First-principles data

When holmium orthoferrite (Pnma) is calculated with DFT (r2SCAN) (remark: 4f levels left out), the calculated direct band gap is 1.64 eV. Measurements on it find a band gap of 2.07 eV (orthorhombic GdFeO3-type perovskite, powder, 300 K, UV-Vis-NIR absorption).
We ran MS2 on orthorhombic perovskite sodium magnesium fluoride and found that its formation energy from the elements is -3.23 eV atom⁻¹. In experiments on NaMgF3 (Pnma), the formation enthalpy is -1716 kJ/mol (298 K).
We ran rev-vdW-DF2 on strontianite (strontium carbonate) (Pnma) and found that its formation energy from the elements is -2.42 eV atom⁻¹. When it is measured, the formation enthalpy is -1220.1 kJ/mol, or -2.5291 eV/atom (298 K).
We ran RPBE on fcc strontium and found that its lattice parameter along the a axis is 6.156 angstrom. When it is measured, a = 6.09 Å (fcc, 293 K).